First-principles data

Task: estimate the r2SCAN+D3(BJ) result for rhombohedral NbMoS4 (R-3m) ((1+1) SL).
Answer: volume 18.8 Å³/atom

Q: What does PET-OMat-S (machine-learned potential) give for orthorhombic FeNiCo6Al4 (Pmmm) ((1+1) SL)?
A: The volume is 11.5 Å³/atom.

Task: estimate the DFT (r2SCAN) result for orthorhombic Ba2MgCu3Sb2P2 (Pmm2) ((1+1) SL).
Answer: volume 22.1 Å³/atom

Task: estimate the EAM (force field) result for PtAu3 (R-3m).
Answer: volume 16.5 Å³/atom

Task: estimate the PET-OMat-S (machine-learned potential) result for TaFe2Pt (P4/mmm).
Answer: volume 13.6 Å³/atom

Q: What does DFT (r2SCAN) give for chalcopyrite ZnSiAs2?
A: The volume is 21.5 Å³/atom.

Q: What does hybrid DFT (HSE06) give for orthorhombic In2BrCl (Pmmm) ((3+3) SL)?
A: The volume is 35.7 Å³/atom.

Task: estimate the DFT (PBEsol) result for TiGaRuIr (R-3m) (2 + 2 superlattice).
Answer: volume 13.9 Å³/atom

Task: estimate the DFT (PBEsol) result for Sc3InSe3S3 (R3) (2 + 2 superlattice).
Answer: volume 22.5 Å³/atom

Q: What does rev-vdW-DF2 give for monoclinic HfZrTi2Te8 (P2/m) ((1+1) SL)?
A: The volume is 28.1 Å³/atom.

Task: estimate the DFT (PBEsol) result for orthorhombic Mn4Fe2AlGa (Pmmm) ((1+1) SL).
Answer: volume 11.6 Å³/atom

Q: What does DFT (r2SCAN) give for cubic Ti3Pb (Pm-3n) (remark: doubtful: the cells may be in different spin or electronic states, so their differences needn't come from the stated change)?
A: The volume is 18.8 Å³/atom.

Q: What does DFT (PBEsol) give for tetragonal FeCo4ZnGa2 (P4/mmm)?
A: The volume is 11.2 Å³/atom.

Q: What does DFT (PBEsol) give for orthorhombic MoPdPt (Cmmm) ((1+1) SL)?
A: The volume is 14.8 Å³/atom.

Task: estimate the DFT (PBEsol) result for tetragonal TiTaCu (P4/nmm).
Answer: volume 15.1 Å³/atom

Q: What does DFT (PBEsol) give for pyrite-type RuO2?
A: The volume is 9.3 Å³/atom.
Experimentally, RuO2 (P42/mnm) has a volume of 10.45 Å³/atom (diffraction).